DFT results

Formula & Symmetry & Case & experiment & Method & Remark & Result \\
\hline
B2 RuHf & Pm$\bar{3}$m & - & formation enthalpy -183.6 kJ/mol (calorimetry) & MS2 & - & ΔE$_f$ -0.82 eV/atom \\
orthorhombic Ta$_3$CS$_2$ & Amm2 & - & - & r2SCAN+rVV10 & - & DOS within ~0.4 eV of E$_F$ 0.448 states/eV per atom \\
tetragonal Ru$_2$Sr$_3$O$_5$Br$_2$ & I4/mmm & (001) biaxial strain, ε = -1.5% & - & GGA-PBE & - & DOS within ~0.4 eV of E$_F$ 0.616 states/eV per atom \\
Ni & Fm-3m & - & ordered moment 0.6 μB (fcc, for Ni, 0 K, neutron diffraction) & DFT-LDA & - & DOS within ~0.2 eV of E$_F$ 1.613 states/eV per atom; mean Fermi velocity ⟨v$_F$⟩ 2.953 10⁵ m/s; spin polarization around the Fermi energy -79.20 %; maximum local spin moment 0.616 μ_B \\
antifluorite K$_2$Se & Fm$\bar{3}$m & - & - & HSE06@PBE & - & theoretical bandgap energy 2.96 eV \\
rhombohedral NbTi$_4$C$_2$N$_3$ & R3m & - & - & TPSS & doubtful: it includes the strain energy of another functional's geometry & ΔE$_f$ -1.40 eV/atom \\
HfSnSi2O8 & I-4m2 & - & - & GGA-PBE & - & effective mass of electrons 0.41 mₑ \\
3C-SiC & F$\bar{4}$3m & - & - & non-SCC DFTB (tight binding) & - & relative total energy (P63mc phase taken as zero) -6.07 meV per atom \\
ZrTi2GeO8 & P2 & +1.5% uniaxial strain along [010] & - & GGA-PBE & - & lattice parameter along the a axis 5.379 Å; b lattice parameter 5.501 Å; cell parameter along the c axis 5.655 Å; calculated density 4.370 g cm⁻³; avg. NN distance r$_{NN}$ 1.944 Å; min. Zr–1NN distance 2.055 Å \\
half-Heusler BiMgLi & - & - & - & GGA-PBEsol & - & ΔE$_f$ -0.42 eV/atom \\
monoclinic TiZrHf$_2$S$_8$ & P2/m & (001)-plane biaxial strain: -3%, cell clamped out of plane & - & PBE+D3(BJ) & doubtful: the gap is so narrow that the bands may be crossed or inverted & theoretical minimum direct band gap 0.127 eV \\
hexagonal AlGa$_3$B$_2$P$_6$ & P$\bar{6}$m2 & - & - & vdW-DF-cx & doubtful: it includes the strain energy of another functional's geometry & ΔE$_f$ 0.31 eV/atom \\
ZnO & F-43m & +1.5% biaxial strain in the (111) plane & unstrained ZnO (zinc blende, F-43m): band gap 3.27 eV & HSE06 hybrid DFT & - & theoretical bandgap energy 2.15 eV \\
rhombohedral Ti$_2$SiN & R$\bar{3}$m & (11$\bar{2}$0)-plane biaxial strain: +2.25%, cell clamped out of plane & - & PET-OMat-S (machine-learned potential) & - & ΔE vs. the undeformed cell 14.29 meV per atom; avg. in-plane stress (+ = tension) 7.713 GPa \\
rhombohedral AlYN$_2$ & R$\bar{3}$m & - & - & PET-OMAD-S (machine-learned potential) & - & mean atomic volume 11.2 Å3/atom \\
rhombohedral NbTaNa$_2$O$_6$ & R$\bar{3}$ & uniaxial ε_[0001] = -3%, ε$_⊥$ = 0 & - & DFT-LDA & - & ΔE vs. the undeformed cell 8.605 meV per atom; σ$_{uniaxial}$ (tensile > 0) -8.148 GPa \\